Calculated properties

formula	symmetry	case	method	computed E$_{g}$^dir [eV]	experiment
zinc-blende GaP	F-43m	-	DFT (LDA)	1.752	smallest direct gap 2.78 eV (E0 end point of the alloy series)
ordered Sn$_{0.5}$Si$_{0.5}$C	P6$_{3}$mc	uniaxial strain ε = +0.75% along [11$\bar{2}$0]	HSE06@PBE	3.360	-
lanthanum yttrium oxide (LaYO$_{3}$)	P3m1	+2.4% equibiaxial strain in (0001), other strain components zero	HSE06@PBE	6.052	-
CaCl2-type calcium bromide	Pnnm	uniaxial strain ε = -1% along [010]	DFT-PBEsol	4.503	-
Ba3SnTi2O9	Cmm2	-	rVV10	2.367	-
ordered Mg$_{0.5}$Zn$_{0.5}$O	P3m1	-	HSE06+D4	3.078	Mg0.5Zn0.5O (alloy, P63mc): band gap 4.5 eV (film)
indium phosphide (InP)	-	biaxial ε$_{∥}$ = +1%, (001) plane	GW (G0W0 from LDA)	1.158	unstrained InP (F-43m): band gap 1.35 eV (300 K)
Cs$_{2}$AgTaS$_{4}$	Fddd	-	DFT-PBE	2.651	-
ordered Si$_{0.25}$Ge$_{0.75}$O$_{2}$	C2	uniaxial strain ε = +1% along [010]	GLLB-SC	6.892	-
ordered CdSe$_{0.5}$Te$_{0.5}$	P3m1	biaxial ε$_{∥}$ = +1.6%, (0001) plane	HSE06@PBE	0.839	-
indium monosulfide (InS)	R3m	-	HSE06@PBE	1.554	InS (orthorhombic, Pnnm): smallest direct gap 2.58 eV (single crystal, 10 K, optical absorption)
vacancy-ordered double perovskite K2PtBr6	Fm-3m	+3% biaxial strain in the (001) plane	rSCAN	1.071	-
K3Sb	P63/mmc	at 3 GPa	DFT-r2SCAN	1.110	K3Sb (α, P63/mmc) at ambient pressure: band gap 1.1 eV
CuPt-ordered In$_{0.5}$Ga$_{0.5}$As	R3m	biaxial ε$_{∥}$ = -1%, (0001) plane	LAK	0.291	unstrained In0.5Ga0.5As (alloy, F-43m): band gap 0.81 eV
GaAl$_{2}$N$_{3}$	P3m1	-	PBEsol0	5.008	GaAl2N3 (alloy, P63mc): band gap 4.87 eV (film, optical transmittance and reflectance)
ordered PbS$_{0.5}$Se$_{0.5}$	-	two-dimensional crystal	GLLB-SC	2.354	-
carbon (C)	Fd$\bar{3}$m	under 6 GPa pressure	PBE0	7.879	C (diamond, Fd-3m) at ambient pressure: smallest direct gap 7.3 eV (Γ25'v to Γ15c)
2H-Si$_{0.5}$Ge$_{0.5}$	-	-	DFT-HSE06	1.111	-
Sr$_{3}$Zr$_{2}$O$_{7}$	I4/mmm	-	DFT-PBE	3.429	-
NaSr2LaTi4O12	P-42m	-0.8% biaxial strain in the (001) plane	HSE03	3.074	-
CdZn$_{5}$O$_{6}$	P3m1	biaxial ε$_{∥}$ = -1%, (0001) plane	DFT-PBE	0.190	-
YSc2Ga2N5	R3m	-	DFT-r2SCAN	1.822	-
ZrSn$_{3}$S$_{8}$	R$\bar{3}$m	biaxial ε$_{∥}$ = +1.5%, (0001) plane	HSE06@PBE	1.509	-
ScLuAl2O6	P-3m1	-	AM05	4.029	-
Al2TaNbO8	Cm	-1.2% biaxial strain in the (010) plane	SCAN	4.370	-
Sr$_{2}$ScS$_{3}$F	I4mm	under 4.5 GPa pressure	DFT-PBE	1.723	-
LaScSi2O7	C2	at 4 GPa	PBE0	7.622	-
Cd2As3I	C2/c	+4.5% biaxial strain in the (001) plane	DFT-PBE	0.772	-
PtAsF	P3m1	at 2 GPa	PW91	1.458	-
ordered Ga$_{0.75}$Al$_{0.25}$N	P3m1	biaxial ε$_{∥}$ = -0.5%, (10$\bar{1}$0) plane	GW (G0W0 from PBE)	3.658	Ga0.75Al0.25N (alloy, P63mc): band gap 3.95 eV (film, 106 nm, 300 K, spectroscopic ellipsometry)
GaB$_{2}$As$_{3}$	Imm2	biaxial ε$_{∥}$ = -0.5%, (001) plane	HSE06@PBE	1.514	-
rutile germania	-	biaxial ε$_{∥}$ = +2.25%, (001) plane	DFT-HSE06	2.569	unstrained GeO2 (rutile, P42/mnm): band gap 4.68 eV (10 K, optical absorption)